Formula & Symmetry & Case & Method & Volume per atom [A^3/atom] & expt. \\
\hline
tetragonal F11LaV2 & I4/mcm & - & PBE+U & 14.8 & - \\
monoclinic In6Se7 & P21/m & [010] axis strained uniaxially by +0.8% & PBEsol & 25.4 & unstrained In6Se7 (P21): volume 25.55 Å³/atom (diffraction) \\
cubic Al4AsN3 & P-43m & - & PET-OMAD-S (machine-learned potential) & 13.1 & - \\
trigonal Ga3P2Sb & P3m1 & - & LDA & 22.5 & - \\